Within DFT-PBEsol, GaAlNi8La2 (P-6m2, No. 187) is found to have a length of lattice vector a of 5.113 Å, a c-axis lattice parameter of 7.654 Å, a mass density of 8.089 g/cm^3, an average nearest-neighbor distance of 2.498 Å, a minimum first-shell coordination distance d_min of Ga of 2.433 Å and a distance from gallium to the furthest atom in its first coordination sphere of 2.433 Å. Within DFT-r2SCAN, RhLaGe3 (I4mm, No. 107) (biaxial ε∥ = +1.2%, (110) plane) is found to have a length of lattice vector a of 4.444 Å, a c-axis lattice parameter of 10.20 Å, a mass density of 7.582 g/cm^3, an average nearest-neighbor distance of 2.592 Å, a minimum first-shell coordination distance d_min of Ge of 2.425 Å and a distance from germanium to the furthest atom in its first coordination sphere of 2.758 Å. In experiments on unstrained RhLaGe3 (I4mm), a = 4.42, c = 10.046 Å (300 K, neutron powder diffraction). ordered ZnS0.5Se0.5 (Cm, No. 8) was studied in DFT-PBEsol, where its length of lattice vector a equals 14.40 Å, its b lattice parameter equals 3.882 Å, its c-axis lattice parameter equals 6.722 Å, its mass density equals 4.828 g/cm^3, its average nearest-neighbor distance equals 2.355 Å and its β angle of the conventional unit cell equals 117.7 degrees. Ta3NbTi2C6 (Pm) (+1.5% biaxial strain in the (001) plane) was studied in DFT-PBE, where its length of lattice vector a equals 5.510 Å, its b lattice parameter equals 3.188 Å, its c-axis lattice parameter equals 7.611 Å, its mass density equals 9.982 g/cm^3, its average nearest-neighbor distance equals 2.208 Å and its minimum first-shell coordination distance d_min of Nb equals 2.208 Å. KNaFeF4 (I4mm) (at 6 GPa) was studied in DFT-PBEsol, where its length of lattice vector a equals 3.987 Å, its c-axis lattice parameter equals 11.77 Å, its mass density equals 3.443 g/cm^3, its average nearest-neighbor distance equals 2.063 Å, its minimum first-shell coordination distance d_min of Na equals 2.234 Å and its distance from sodium to the furthest atom in its first coordination sphere equals 2.833 Å. ordered Ta2.5Nb2.5Si3 (I-4, No. 82) was studied in DFT-PBE, where its length of lattice vector a equals 6.576 Å, its c-axis lattice parameter equals 11.92 Å, its mass density equals 9.905 g/cm^3, its average nearest-neighbor distance equals 2.572 Å, its minimum first-shell coordination distance d_min of Nb equals 2.578 Å and its distance from niobium to the furthest atom in its first coordination sphere equals 3.254 Å. Within PBE+D3(BJ), tetradymite-type Sb2SeTe2 (R-3m, No. 166) (biaxial ε∥ = -1.6%, (0001) plane) is found to have a length of lattice vector a of 4.120 Å, a c-axis lattice parameter of 29.83 Å, a mass density of 6.564 g/cm^3, an average nearest-neighbor distance of 2.971 Å, a minimum first-shell coordination distance d_min of Se of 2.979 Å and a distance from selenium to the furthest atom in its first coordination sphere of 2.979 Å. In experiments on unstrained Sb2SeTe2 (R-3m), a = 4.188, c = 29.937 Å (302 K, diffraction). Within DFT-r2SCAN, Ta6NbC7 (Immm) (+1% biaxial strain in the (001) plane) is found to have a length of lattice vector a of 3.185 Å, a b lattice parameter of 4.514 Å, a c-axis lattice parameter of 21.98 Å, a mass density of 13.27 g/cm^3, an average nearest-neighbor distance of 2.232 Å and a minimum first-shell coordination distance d_min of C of 2.223 Å. Within DFT-PBE, Bi2Cd2AuAg (R3m, No. 160) (biaxial ε∥ = -1%, (0001) plane) is found to have a length of lattice vector a of 4.783 Å, a c-axis lattice parameter of 23.90 Å, a mass density of 9.970 g/cm^3, an average nearest-neighbor distance of 2.942 Å, a minimum first-shell coordination distance d_min of Au of 2.939 Å and a distance from gold to the furthest atom in its first coordination sphere of 2.968 Å. Ti3Zn (Pmm2) (-1.5% biaxial strain in the (001) plane) was studied in DFT-PBEsol, where its length of lattice vector a equals 2.738 Å, its b lattice parameter equals 4.587 Å, its c-axis lattice parameter equals 4.957 Å, its mass density equals 5.574 g/cm^3, its average nearest-neighbor distance equals 2.738 Å and its minimum first-shell coordination distance d_min of Zn equals 2.738 Å. GaB5N3P3 (P3m1, No. 156) (external pressure of 4.5 GPa) was studied in r²SCAN+D3(BJ), where its length of lattice vector a equals 2.754 Å, its c-axis lattice parameter equals 17.20 Å, its mass density equals 3.804 g/cm^3, its average nearest-neighbor distance equals 1.729 Å, its minimum first-shell coordination distance d_min of B equals 1.540 Å and its distance from boron to the furthest atom in its first coordination sphere equals 1.885 Å. Within DFT-PBEsol, an ultrathin sheet of NbLuS6 is found to have a length of lattice vector a of 3.436 Å, a b lattice parameter of 5.044 Å, an average nearest-neighbor distance of 2.310 Å, a distance between the outermost atomic planes of 6.131 Å, a minimum first-shell coordination distance d_min of Nb of 2.491 Å and a distance from niobium to the furthest atom in its first coordination sphere of 2.639 Å. Within DFT (LDA), paraelectric NbLiO3 (R-3c, No. 167) is found to have a length of lattice vector a of 5.130 Å, a c-axis lattice parameter of 13.56 Å, a mass density of 4.767 g/cm^3, an average nearest-neighbor distance of 1.936 Å, a minimum first-shell coordination distance d_min of O of 1.928 Å and a distance from oxygen to the furthest atom in its first coordination sphere of 1.968 Å. In the lab, it shows a = 5.138, c = 13.499 Å (diffraction). In the lab, NbLiO3 (R3c) shows a density of 4.6 g/cm³. Al8Cu4Y (I4/mmm, No. 139) was studied in DFT-PBE, where its length of lattice vector a equals 8.830 Å, its c-axis lattice parameter equals 5.151 Å, its mass density equals 4.622 g/cm^3, its average nearest-neighbor distance equals 2.643 Å, its minimum first-shell coordination distance d_min of Al equals 2.571 Å and its distance from aluminum to the furthest atom in its first coordination sphere equals 3.198 Å. In the lab, it shows a = 8.748, c = 5.146 Å (Mn12Th type). Al8Ga8Fe7Dy6 (I4/mmm, No. 139) was studied in DFT-PBE, where its length of lattice vector a equals 8.856 Å and its c-axis lattice parameter equals 12.46 Å. ordered Sc0.75In0.25N (Cmmm, No. 65) (biaxial ε∥ = +2.4%, (001) plane) was studied in DFT-PBEsol, where its length of lattice vector a equals 6.499 Å, its b lattice parameter equals 9.284 Å, its c-axis lattice parameter equals 3.164 Å, its mass density equals 5.318 g/cm^3, its average nearest-neighbor distance equals 2.255 Å and its minimum first-shell coordination distance d_min of N equals 2.230 Å. Within DFT-PBE, Al10WTa (P312, No. 149) is found to have a length of lattice vector a of 4.949 Å, a c-axis lattice parameter of 8.966 Å, a mass density of 5.540 g/cm^3 and an average nearest-neighbor distance of 2.770 Å. Within DFT-PBEsol, InGaO3 (C2/m, No. 12) (external pressure of 8 GPa) is found to have a length of lattice vector a of 11.00 Å, a b lattice parameter of 3.099 Å, a c-axis lattice parameter of 6.620 Å, a mass density of 7.012 g/cm^3, an average nearest-neighbor distance of 1.950 Å and a minimum first-shell coordination distance d_min of In of 2.043 Å. Within DFT-PBEsol, La2PbSnO6 (P4/mmm) is found to have a length of lattice vector a of 4.231 Å, a c-axis lattice parameter of 8.454 Å, a mass density of 7.677 g/cm^3 and an average nearest-neighbor distance of 2.252 Å. Within DFT-PBE, SnPbSeTe (P4/mmm, No. 123) (biaxial ε∥ = -3%, (001) plane) is found to have a length of lattice vector a of 4.347 Å, a c-axis lattice parameter of 6.328 Å, a mass density of 7.393 g/cm^3, an average nearest-neighbor distance of 3.074 Å, a minimum first-shell coordination distance d_min of Te of 3.074 Å and a distance from tellurium to the furthest atom in its first coordination sphere of 3.164 Å. Zn4GeSiO8 (I-4, No. 82) was studied in DFT-r2SCAN, where its length of lattice vector a equals 7.075 Å, its c-axis lattice parameter equals 6.568 Å, its mass density equals 4.952 g/cm^3 and its average nearest-neighbor distance equals 1.774 Å. CrVS4 (P-6m2) was studied in PBE+D3(BJ), where its length of lattice vector a equals 3.068 Å, its c-axis lattice parameter equals 11.68 Å, its mass density equals 4.030 g/cm^3 and its average nearest-neighbor distance equals 2.305 Å. Ni3PtSiGe3 (Pm, No. 6) (biaxial ε∥ = -3.6%, (001) plane) was studied in DFT-PBEsol, where its length of lattice vector a equals 5.149 Å, its b lattice parameter equals 3.363 Å, its c-axis lattice parameter equals 6.114 Å, its mass density equals 9.680 g/cm^3, its average nearest-neighbor distance equals 2.327 Å and its minimum first-shell coordination distance d_min of Pt equals 2.337 Å. Within DFT-PBE, cubic AlLaO3 is found to have a length of lattice vector a of 3.811 Å, a mass density of 6.418 g/cm^3, an average nearest-neighbor distance of 2.063 Å, a minimum first-shell coordination distance d_min of La of 2.695 Å and a distance from lanthanum to the furthest atom in its first coordination sphere of 2.695 Å. Experimentally, AlLaO3 (Pm-3m) has a = 3.792 Å (cubic, cubic cell). Experimentally, AlLaO3 (perovskite, R-3c) has a density of 6.532 g/cm³ (from unit-cell volume). Within DFT-PBEsol, ordered In0.25Al0.75N (P3m1, No. 156) (-3.6% [0001] uniaxial strain) is found to have a length of lattice vector a of 3.238 Å, a c-axis lattice parameter of 10.09 Å, a mass density of 4.565 g/cm^3, an average nearest-neighbor distance of 1.895 Å, a minimum first-shell coordination distance d_min of Al of 1.857 Å and a distance from aluminum to the furthest atom in its first coordination sphere of 1.935 Å. Within DFT-PBE, B1 InSe (external pressure of 1 GPa) is found to have a length of lattice vector a of 5.881 Å, a mass density of 6.328 g/cm^3, an average nearest-neighbor distance of 2.941 Å and an avg. NN distance at the Se site (6 neighbors) of 2.941 Å. As measured, InSe (rhombohedral, R3m) at ambient pressure has a density of 5.53 g/cm³. Within DFT-PBE, TaRuBa2O6 (P4/mmm, No. 123) (biaxial ε∥ = +2%, (001) plane) is found to have a length of lattice vector a of 4.177 Å, a c-axis lattice parameter of 8.059 Å, a mass density of 7.707 g/cm^3, an average nearest-neighbor distance of 2.187 Å, a minimum first-shell coordination distance d_min of Ru of 2.073 Å and a distance from ruthenium to the furthest atom in its first coordination sphere of 2.089 Å. Within r²SCAN+D3(BJ), InB5N6 (P-62m) (at 4 GPa) is found to have a length of lattice vector a of 4.617 Å, a c-axis lattice parameter of 6.167 Å, a mass density of 3.689 g/cm^3, an average nearest-neighbor distance of 1.507 Å, a minimum first-shell coordination distance d_min of B of 1.386 Å and a distance from boron to the furthest atom in its first coordination sphere of 1.541 Å. Within DFT-PBEsol, SnGaMo3Zr3 (R3, No. 146) (external pressure of 9 GPa) is found to have a length of lattice vector a of 7.302 Å, a c-axis lattice parameter of 8.838 Å, a mass density of 9.154 g/cm^3, an average nearest-neighbor distance of 2.597 Å, a minimum first-shell coordination distance d_min of Sn of 2.841 Å and a distance from tin to the furthest atom in its first coordination sphere of 2.946 Å. Within DFT-PBEsol, Zn2NaGe2 (I4/mmm, No. 139) (-1% [001] uniaxial strain) is found to have a length of lattice vector a of 4.185 Å, a c-axis lattice parameter of 10.60 Å, a mass density of 5.347 g/cm^3, an average nearest-neighbor distance of 2.630 Å, a minimum first-shell coordination distance d_min of Na of 3.200 Å and a distance from sodium to the furthest atom in its first coordination sphere of 3.377 Å. MoP (P-6m2, No. 187) was studied in DFT-PBE, where its length of lattice vector a equals 3.239 Å, its c-axis lattice parameter equals 3.194 Å, its mass density equals 7.262 g/cm^3 and its average nearest-neighbor distance equals 2.459 Å. Measurements on it find a = 3.23, c = 3.207 Å (WC type, hexagonal) and a density of 7.34 g/cm³. ScInAl2N4 (P3m1) (at 4.5 GPa) was studied in DFT-PBEsol, where its length of lattice vector a equals 3.279 Å, its c-axis lattice parameter equals 10.54 Å, its mass density equals 4.563 g/cm^3, its average nearest-neighbor distance equals 1.949 Å, its minimum first-shell coordination distance d_min of In equals 2.078 Å and its distance from indium to the furthest atom in its first coordination sphere equals 2.181 Å.